{"compound": "GaZnSm2", "space_group": "P4/mmm, #123", "method": "PET-OMat-S (machine-learned potential)", "modulus of rigidity (Hill average) [GPa]": 25.27, "modulus of elasticity (Hill average) [GPa]": 65.72, "elastic stiffness c11 [GPa]": 71.41, "elastic stiffness c12 [GPa]": 45.95, "elastic stiffness c13 [GPa]": 46.82, "elastic stiffness c33 [GPa]": 71.36}
{"compound": "PbThLi2Se4", "space_group": "P2/m, #10", "method": "DFT-PBEsol", "lowest zone-center optical phonon frequency (negative if imaginary) [cm^-1]": 29.48, "direction-averaged optical dielectric constant": 8.427, "n∞ (orientational average)": 2.903}
{"compound": "Ga4N3As", "space_group": "P3m1", "system": "+3% biaxial strain in the (10-10) plane", "method": "r2SCAN+D3(BJ)-ATM", "density of states within about 0.2 eV of the Fermi energy [states/eV per atom]": 0.088, "average of the two in-plane principal stresses (tension taken as positive) [GPa]": 7.526}
{"compound": "MoVSi3Ge", "space_group": "Cm, #8", "system": "(100) in-plane biaxial strain of +4.5%, no out-of-plane cell relaxation", "method": "PET-MAD-S 1.6 (machine-learned potential)", "strain energy Es [meV per atom]": 63.74, "average of the two in-plane principal stresses (tension taken as positive) [GPa]": 15.71}
{"compound": "rhombohedral KNbO3", "space_group": "R3m", "method": "hybrid DFT (HSE06)", "calculated minimum direct band gap [eV]": 4.546}
{"compound": "Zn2Ca2SrBaTe6", "space_group": "Amm2, #38", "method": "r2SCAN+D3(BJ)", "static dielectric constant": 13.3}
{"compound": "Ti3VC4", "space_group": "Cmmm, #65", "method": "PET-OMat-S (machine-learned potential)", "K0 [GPa]": 256}
{"compound": "ordered Sn0.125Si0.875", "space_group": "Cmm2, #35", "method": "DFT-PBEsol", "Debye temperature from elastic constants [K]": 423.2}
{"compound": "Ag3Zr6TiHf2", "space_group": "Cmmm, #65", "method": "DFT (r2SCAN)", "density of states within about 0.4 eV of the Fermi energy [states/eV per atom]": 0.829}
{"compound": "B5P2As2Sb", "space_group": "Imm2, #44", "method": "GFN1-xTB (tight binding)", "atomic volume [Å^3/atom]": 13.2}
{"compound": "NiRuBaGe2", "space_group": "I-4m2, #119", "method": "DFT (r2SCAN)", "basal-plane resistivity due to electron-phonon scattering at 300 K [uOhm cm]": 31.52, "c-axis resistivity due to electron-phonon scattering at 300 K [uOhm cm]": 18.08, "electron-phonon coupling constant λ": 0.182, "mean free path of electrons at 300 K [nm]": 12.07}
{"compound": "SnHf2SSe5", "space_group": "P3m1, #156", "method": "PET-OMAD-S+D3(BJ) (machine-learned potential)", "K0 [GPa]": 44}
{"compound": "NbP2 (niobium diphosphide)", "space_group": "C2/m, #12", "system": "uniaxial strain ∥ [010]: +1.2%", "method": "MS0", "strain energy Es [meV per atom]": 1.637, "longitudinal stress in uniaxial tension (+) or compression (−) [GPa]": 2.891}
{"compound": "BiVTe", "space_group": "Pmn21, #31", "method": "DFT-PBEsol", "remark": "not the ground state", "atomic volume [Å^3/atom]": 24.4}
{"compound": "InCu4Ca", "space_group": "F-43m, #216", "system": "uniaxial strain ∥ [001]: +0.75%", "method": "PET-OMat-S (machine-learned potential)", "atomic volume [Å^3/atom]": 15.9}
{"compound": "AlAgZr", "space_group": "I4mm, #107", "method": "hybrid DFT (HSE06)", "atomic volume [Å^3/atom]": 18.3}
{"compound": "Ga2CuNi", "space_group": "I-4m2, #119", "method": "DFT-PBEsol", "K0 [GPa]": 145}
{"compound": "TiZr2SiO8", "space_group": "Imm2, #44", "system": "same cell size and shape as Zr2TiGeO8", "method": "HSE06+BSE", "binding energy E_bind of the lowest momentum-direct exciton [eV]": 0.581, "BSE refractive index at 589 nm": 2.282}
{"compound": "Sn3InLu2O6", "space_group": "C2/m, #12", "system": "ε_biax = -3% in the (010) plane", "method": "r2SCAN+SOC", "atomic volume [Å^3/atom]": 15.8}
{"compound": "MoNbSi4", "space_group": "P4/mmm, #123", "method": "r2SCAN+SOC", "E_f [eV/atom]": -0.44}
{"compound": "HgZn3SeTe3", "space_group": "R3m", "system": "on the lattice of HgZn3STe3", "method": "DFT-PBEsol", "remark": "without LO-TO splitting", "maximum zone-center phonon frequency (no LO-TO splitting) [cm^-1]": 224}
{"compound": "ZrTa2Ge6", "space_group": "C222, #21", "method": "SevenNet-l3i5 (machine-learned potential)", "remark": "without LO-TO splitting", "maximum zone-center phonon frequency (no LO-TO splitting) [cm^-1]": 265}
{"compound": "GaCdNaTe3", "space_group": "Cm, #8", "method": "DFT-PBEsol", "ρ [g/cc]": 4.746, "average nearest-neighbor distance [angstrom]": 2.702, "a [angstrom]": 15.24, "unit cell dimension b [angstrom]": 4.417, "cell length c [angstrom]": 6.806, "lattice angle β of the conventional cell [°]": 116.1}
{"compound": "TiW2Ta", "space_group": "Imm2, #44", "method": "MACE-MPA-0 (machine-learned potential)", "atomic volume [Å^3/atom]": 16.6}
{"compound": "SrSnO3 (strontium tin oxide)", "space_group": "Cmcm, #63", "method": "PET-OMAD-S (machine-learned potential)", "modulus of rigidity (Hill average) [GPa]": 68.68, "modulus of elasticity (Hill average) [GPa]": 175.5, "isotropic Poisson ratio (VRH)": 0.278, "longitudinal wave speed cL in a polycrystal [km/s]": 5.899, "transverse acoustic velocity vT in polycrystalline form [km/s]": 3.272, "Debye temperature from elastic constants [K]": 459.5}
{"compound": "Sc2Se2Te", "space_group": "R-3m, #166", "method": "sX-LDA", "calculated minimum direct band gap [eV]": 2.222}
{"compound": "baddeleyite-type titanium(IV) oxide", "method": "mBEEF", "atomic volume [Å^3/atom]": 9.7, "measured": "volume 8.68 Å³/atom (diffraction)"}
{"compound": "P2S3 (diphosphorus trisulfide)", "space_group": "P21/c, #14", "method": "r2SCAN+D3(BJ)", "average P-site bond length (3 nearest neighbors) [angstrom]": 2.136}
{"compound": "Pb3GeSSe3", "space_group": "Cm, #8", "method": "GLLB-SC", "remark": "doubtful", "harmonic average of the effective mass of holes over crystal directions [m₀]": 0.211}
{"compound": "WAl2O6", "space_group": "P-31m, #162", "system": "ε_biax = -1.2% in the (0001) plane", "method": "DFT (r2SCAN)", "strain energy Es [meV per atom]": 4.309, "average of the two in-plane principal stresses (tension taken as positive) [GPa]": -6.274}
{"compound": "2H-carborundum", "system": "uniaxial strain ∥ [0001]: -3%", "method": "DFT (r2SCAN)", "strain averaged over the two transverse directions [%]": 0.264}
{"compound": "Ni2VTiSi4", "space_group": "P4/mmm, #123", "method": "DFT-PBEsol", "magnetic moment [μB/atom]": 0.09}